Simulation summary

At the DFT (r2SCAN) level, Zr4Mn3Fe3Co2 in R-3m shows a calculated band-gap energy of 0.0 eV.

At the DFT (r2SCAN) level, orthorhombic cerium cobalt silicide CeCoSi in #62 shows a calculated band-gap energy of 0.0 eV. Measurements on CeCoSi (P4/nmm) find a band gap of 0 eV (a metal, no gap).

At the r2SCAN+D4 level, 1T-silicon ditelluride shows an exfoliation energy of 15.8 meV Å⁻².

At the DFT (r2SCAN) level, hexagonal sodium hafnium nitride NaHf3N4 in #194 shows a rigidity modulus of 106 GPa and a modulus of elasticity of 261 GPa.

According to DFT (r2SCAN), tetragonal manganese aluminum germanide Mn4Al4Ge in #129 has a crystal density of 5.14 g/cm³, an energy above the lowest-energy combination of other phases of 7 meV/atom, an atomization energy per atom of 3.74 eV/atom and a N(E_F) of 0.28 per eV per atom.

According to DFT (r2SCAN), tetragonal rhenium gold aluminum silicide Re2Au4Al2Si in #139 has a net magnetic moment μ of 0.0 μB per atom.

According to DFT (r2SCAN), hexagonal zinc molybdenum oxide Zn2Mo3O8 in #186 has a crystal density of 6.36 g/cm³, an energy above the lowest-energy combination of other phases of -31 meV/atom and an atomization energy per atom of 5.27 eV/atom.

According to r2SCAN+rVV10, triclinic strontium yttrium silicide SrY3Si4 in #2 has an E_f of -0.8 eV/atom.

At the DFT (r2SCAN) level, the (0001) hexagonal Ti8Ge3N6 surface in #187 shows a r²SCAN adsorption energy E_ads of molecularly adsorbed H2O of -0.11 eV.

According to r2SCAN+rVV10, the (311) orthorhombic calcium magnesium telluride Ca2MgTe3 surface in #36 has a surface energy σ of 0.6 J/m2.

At the DFT (r2SCAN) level, a neutral O vacancy in Mg5CdO6 in C2/m (O-rich) shows a formation enthalpy of 5.8 eV.

At the DFT (r2SCAN) level, rhombohedral magnesium nitride in #148 shows a crystal density of 2.47 g/cm³, an energy above the lowest-energy combination of other phases of 201 meV/atom and an atomization energy per atom of 3.66 eV/atom. In experiments on Mg3N2 (Ia-3), the cohesive energy is 439.58 kcal/mol (0 K). In experiments on Mg3N2 (Mn2O3 type, Ia-3), the density is 2.705 g/cm³ (X-ray).

According to r2SCAN+U+rVV10, monoclinic CuNi2(PO4)2 in #14 has a max. atomic moment of 1.71 Bohr magnetons, a magnetization of 0.25 T and an energy advantage of parallel spin alignment over the best alternative arrangement of -17 meV per magnetic atom.

According to DFT (r2SCAN), tetragonal Ru16Si16H in #139 (NM calculation) has a volume of 12 Å^3/atom.

At the DFT (r2SCAN) level, monoclinic Li4Sr3Ge2N6 in #8 shows a volume of 13 Å^3/atom. In the lab, Li4Sr3Ge2N6 (C2/m) shows a volume of 12.94 Å³/atom (diffraction).

According to HSE06+D3, InAlSb2 in I-42d has an E_f of -0.2 eV/atom.